Calculated properties

Cu$_2$Mn$_2$AsSb [P4mm] was studied in r²SCAN (remark: not the ground state), where its mean density of states in a window of roughly ±0.2 eV centred on E$_F$ equals 0.465 states/eV per atom, its spin polarisation of the electronic states near the Fermi level equals -36.03 % and its largest local spin magnetic moment μ$_{spin}$ equals 3.963 Bohr magnetons.
Within SCAN, WVC$_2$ [Pmm2] is found to have a mean density of states in a window of roughly ±0.2 eV centred on E$_F$ of 0.734 states/eV per atom and a mean Fermi speed of 2.926 10⁵ m/s.
Experimentally, FeNi3 (Pm-3m) has an ordered moment of 3 μB (for Fe, ordered alloy, approximate value, neutron scattering). L12 FeNi$_3$ [Pm-3m] was studied in rSCAN, where its mean density of states in a window of roughly ±0.2 eV centred on E$_F$ equals 0.575 states/eV per atom, its mean Fermi speed equals 3.942 10⁵ m/s, its spin polarisation of the electronic states near the Fermi level equals -56.18 % and its largest local spin magnetic moment μ$_{spin}$ equals 3.119 Bohr magnetons.
Sr2BiNbO6 [P4/mmm] was studied in revTPSS, where its mean density of states in a window of roughly ±0.2 eV centred on E$_F$ equals 0.130 states/eV per atom.
Hf$_2$ZrCN$_2$ [P-3m1] was studied in PBE, where its mean density of states in a window of roughly ±0.2 eV centred on E$_F$ equals 0.278 states/eV per atom.
Sb$_4$PI [P4mm] was studied in optB88-vdW, where its mean density of states in a window of roughly ±0.2 eV centred on E$_F$ equals 0.498 states/eV per atom.
Within WC, HfIn3N4 [Pm-3m] (on the lattice of HfTi3N4) is found to have a mean density of states in a window of roughly ±0.2 eV centred on E$_F$ of 0.202 states/eV per atom.
Within r²SCAN, NaLiPd$_6$ [C2/m] ((001) plane strained biaxially by +2%) is found to have a mean density of states in a window of roughly ±0.2 eV centred on E$_F$ of 1.028 states/eV per atom, a total energy per atom referenced to zero strain of 4.575 meV atom⁻¹ and an average in-plane stress (tensile positive) of 2.482 GPa.
Within PBEsol, SnGe$_7$ [P-43m] is found to have a mean density of states in a window of roughly ±0.2 eV centred on E$_F$ of 0.040 states/eV per atom.
Within rev-vdW-DF2, 1T-CrSe$_2$ ((0001) plane strained biaxially by -3%) is found to have a mean density of states in a window of roughly ±0.2 eV centred on E$_F$ of 0.608 states/eV per atom, a mean Fermi speed of 3.333 10⁵ m/s, a spin polarisation of the electronic states near the Fermi level of 76.73 %, a largest local spin magnetic moment μ$_{spin}$ of 2.403 Bohr magnetons, a total energy per atom referenced to zero strain of 13.55 meV atom⁻¹ and an average in-plane stress (tensile positive) of -3.652 GPa.
GaAlNAs [P3m1] (+1.5% strain applied along the [0001] axis) was studied in PBE, where its mean density of states in a window of roughly ±0.2 eV centred on E$_F$ equals 0.112 states/eV per atom, its total energy per atom referenced to zero strain equals 1.947 meV atom⁻¹ and its uniaxial stress (+ tensile, − compressive) equals 2.466 GPa.
L12 Ni$_3$Ge was studied in PBEsol (remark: doubtful), where its mean density of states in a window of roughly ±0.2 eV centred on E$_F$ equals 0.471 states/eV per atom.
Within WC, a nanosheet of ZnAl$_2$O$_4$ is found to have a mean density of states in a window of roughly ±0.2 eV centred on E$_F$ of 0.114 states/eV per atom.
InAlPSb [Pmm2] (P = 2 GPa) was studied in rSCAN, where its mean density of states in a window of roughly ±0.2 eV centred on E$_F$ equals 0.339 states/eV per atom.
TiNbCo$_4$ [F-43m] ((001) plane strained biaxially by +0.75%) was studied in PBE, where its mean density of states in a window of roughly ±0.2 eV centred on E$_F$ equals 1.473 states/eV per atom, its spin polarisation of the electronic states near the Fermi level equals -12.94 %, its largest local spin magnetic moment μ$_{spin}$ equals 0.434 Bohr magnetons, its total energy per atom referenced to zero strain equals 1.450 meV atom⁻¹ and its average in-plane stress (tensile positive) equals 2.556 GPa.
cubic Laves phase TaCo$_2$ (+3.6% [001] uniaxial strain, lateral dimensions fixed) was studied in PBE, where its mean density of states in a window of roughly ±0.2 eV centred on E$_F$ equals 1.459 states/eV per atom, its spin polarisation of the electronic states near the Fermi level equals -28.69 %, its largest local spin magnetic moment μ$_{spin}$ equals 0.436 Bohr magnetons, its total energy per atom referenced to zero strain equals 17.93 meV atom⁻¹ and its uniaxial stress (+ tensile, − compressive) equals 12.17 GPa.
CaCdO$_2$ [P4/mmm] was studied in r²SCAN+rVV10 (remark: doubtful: the k-mesh, or the interpolation on it, may be too coarse), where its mean density of states in a window of roughly ±0.2 eV centred on E$_F$ equals 0.066 states/eV per atom.
In the lab, Co (cubic close-packed (fcc), nanocrystalline, Fm-3m) shows an ordered moment of 1.8 μB (film, 21.6 nm, for Co, 300 K, SQUID magnetometry). Co [Fm-3m] was studied in r²SCAN+rVV10, where its mean density of states in a window of roughly ±0.2 eV centred on E$_F$ equals 0.650 states/eV per atom, its mean Fermi speed equals 5.401 10⁵ m/s, its spin polarisation of the electronic states near the Fermi level equals -61.08 % and its largest local spin magnetic moment μ$_{spin}$ equals 1.886 Bohr magnetons.
sederholmite (NiSe) was studied in WC, where its mean density of states in a window of roughly ±0.2 eV centred on E$_F$ equals 0.629 states/eV per atom and its mean Fermi speed equals 4.257 10⁵ m/s.
Within rev-vdW-DF2, CrCo$_3$Tl$_2$Se$_4$ [P-4m2] (strained +3.6% in shear between [110] and [001]) (remark: doubtful) is found to have a mean density of states in a window of roughly ±0.2 eV centred on E$_F$ of 0.517 states/eV per atom, a spin polarisation of the electronic states near the Fermi level of 40.24 %, a largest local spin magnetic moment μ$_{spin}$ of 2.589 Bohr magnetons, a total energy per atom referenced to zero strain of 1.371 meV atom⁻¹ and a shear stress component of 0.609 GPa.
Within revTPSS, hexagonal Ni2In [P63/mmc] (at 6 GPa) (remark: doubtful) is found to have a mean density of states in a window of roughly ±0.2 eV centred on E$_F$ of 0.597 states/eV per atom.
Within PBE, Pb4HgSe5 [I4/mmm] (remark: doubtful) is found to have a mean density of states in a window of roughly ±0.2 eV centred on E$_F$ of 0.071 states/eV per atom.
ReSSe [R3m] was studied in PW91, where its mean density of states in a window of roughly ±0.2 eV centred on E$_F$ equals 0.714 states/eV per atom and its mean Fermi speed equals 3.406 10⁵ m/s.
Within PBEsol, MgPd6Au [P4/mmm] (+3% biaxial strain in the (110) plane) is found to have a mean density of states in a window of roughly ±0.2 eV centred on E$_F$ of 1.044 states/eV per atom, a total energy per atom referenced to zero strain of 21.38 meV atom⁻¹ and an average in-plane stress (tensile positive) of 7.562 GPa.
Mn [Fm-3m] (at 4 GPa) was studied in PBE (remark: doubtful), where its mean density of states in a window of roughly ±0.2 eV centred on E$_F$ equals 1.459 states/eV per atom and its mean Fermi speed equals 4.043 10⁵ m/s.
TlMnLaMoO$_6$ [F-43m] was studied in LDA, where its mean density of states in a window of roughly ±0.2 eV centred on E$_F$ equals 0.346 states/eV per atom, its spin polarisation of the electronic states near the Fermi level equals 8.54 % and its largest local spin magnetic moment μ$_{spin}$ equals 3.892 Bohr magnetons.
rock-salt LaP [Fm-3m] (strained +2.4% in shear between [110] and [001]) was studied in AM05 (remark: doubtful), where its mean density of states in a window of roughly ±0.2 eV centred on E$_F$ equals 0.118 states/eV per atom.
ZrTaMo$_2$Si$_4$ [Pmm2] was studied in RPBE, where its mean density of states in a window of roughly ±0.2 eV centred on E$_F$ equals 0.600 states/eV per atom.
Measurements on AuMn (phase not stated) find an ordered moment of 4.6 μB (for Mn, neutron diffraction). Within PW91, AuMn [Pm-3m] (remark: not the ground state) is found to have a mean density of states in a window of roughly ±0.2 eV centred on E$_F$ of 0.659 states/eV per atom, a mean Fermi speed of 5.629 10⁵ m/s, a spin polarisation of the electronic states near the Fermi level of -50.08 %, a largest local spin magnetic moment μ$_{spin}$ of 3.832 Bohr magnetons, a Drude ħω_p (rms average over x, y and z) of 6.912 eV and a product of resistivity and electron mean free path, averaged over directions of 8.216 10⁻¹⁶ Ω m².
Within r²SCAN, SrNbO$_3$ [Pm-3m] (at the lattice parameters of SrTiO$_3$) is found to have a mean density of states in a window of roughly ±0.2 eV centred on E$_F$ of 0.208 states/eV per atom.
PdAuZn2Ge2 [R3m] was studied in PBE, where its mean density of states in a window of roughly ±0.2 eV centred on E$_F$ equals 0.330 states/eV per atom.
RuTiCN [P6$_3$mc] was studied in WC, where its mean density of states in a window of roughly ±0.2 eV centred on E$_F$ equals 0.438 states/eV per atom.